DFT results

Within PBE+D3(BJ), trigonal PtNbHfSe$_{6}$ (No. 156) is found to have a volume per atom of 22.0 Å³/atom.
ScB3N4 (Imm2) (at 3 GPa) was studied in rev-vdW-DF2, where its volume per atom equals 8.4 Å³/atom.
RbBi2 (Fd-3m) was studied in SevenNet-l3i5 (machine-learned potential), where its volume per atom equals 38.0 Å³/atom.
orthorhombic Al$_{3}$Mg (No. 65) (-3% (001) biaxial strain) was studied in PBEsol, where its volume per atom equals 16.9 Å³/atom.
monoclinic Si$_{2}$GeN$_{4}$ (No. 11) (ε_[100] = -1%, uniaxial) was studied in LDA, where its volume per atom equals 10.9 Å³/atom.
When AlRu (Pm-3m) is measured, the volume is 13.39 Å³/atom (diffraction). Within PBE, B2 AlRu (Pm-3m) is found to have a volume per atom of 13.6 Å³/atom.
Ga3AsSb2 (Imm2) was studied in revPBE+D3(BJ), where its volume per atom equals 26.4 Å³/atom.
trigonal WNbSSe$_{3}$ (No. 156) (-2% (0001) biaxial strain) was studied in GFN1-xTB (tight binding), where its volume per atom equals 17.3 Å³/atom.
tetragonal PbSnBa$_{2}$O$_{6}$ (No. 123) was studied in SevenNet-0 (machine-learned potential), where its volume per atom equals 15.6 Å³/atom.
Within AM05, SiGe3 (P-6m2) (+2% uniaxial strain along [1-100]) is found to have a volume per atom of 22.6 Å³/atom.
Within r²SCAN, tetragonal ordered Zr$_{0.5}$Ti$_{0.5}$N (No. 123) (ε_[001] = +1.5%, uniaxial) is found to have a volume per atom of 11.1 Å³/atom.
Within PET-MAD-S 1.6 (machine-learned potential), rhombohedral AlYSc$_{3}$N$_{5}$ (No. 160) is found to have a volume per atom of 11.3 Å³/atom.
Within PET-OMat-S (machine-learned potential), orthorhombic Ba$_{3}$B$_{2}$P$_{4}$ (No. 19) is found to have a volume per atom of 30.2 Å³/atom.
Within SevenNet-l3i5 (machine-learned potential), Li2O3 (C2/m) is found to have a volume per atom of 9.7 Å³/atom.
monoclinic HfSc$_{4}$GeSi$_{2}$O$_{14}$ (No. 8) was studied in r²SCAN, where its volume per atom equals 12.5 Å³/atom.
tetragonal WTeMo$_{2}$O$_{12}$ (No. 107) was studied in PBE, where its volume per atom equals 14.0 Å³/atom.
Measurements on unstrained WO3 (P4/nmm) find a volume of 13.83 Å³/atom (diffraction). tetragonal WO$_{3}$ (No. 129) (-1% (001) biaxial strain) was studied in PBEsol, where its volume per atom equals 13.8 Å³/atom.
KH2PO3Se (Cm) was studied in SevenNet-l3i5+D3(BJ) (machine-learned potential), where its volume per atom equals 14.9 Å³/atom.
Within PBEsol, monoclinic W$_{3}$ZrHf$_{4}$C$_{8}$ (No. 8) (+2.4% (001) biaxial strain) is found to have a volume per atom of 11.8 Å³/atom.
Within PET-MAD-S 1.6 (machine-learned potential), trigonal Al$_{2}$MgCGe (No. 156) (at a pressure of 3 GPa) is found to have a volume per atom of 14.9 Å³/atom.
Within PBE, tetragonal TiSnPb$_{2}$O$_{6}$ (No. 99) is found to have a volume per atom of 13.9 Å³/atom.
Sr2HfRuO6 (I4/m) (-1% biaxial strain in the (100) plane) was studied in SevenNet-0 (machine-learned potential), where its volume per atom equals 13.1 Å³/atom.
monoclinic TiWO$_{4}$ (No. 12) (-1% (001) biaxial strain) was studied in PBE, where its volume per atom equals 11.7 Å³/atom.
In experiments on Cu (Fm-3m), the volume is 11.81 Å³/atom (diffraction). Within PBE, fcc Cu (remark: doubtful) is found to have a volume per atom of 11.9 Å³/atom.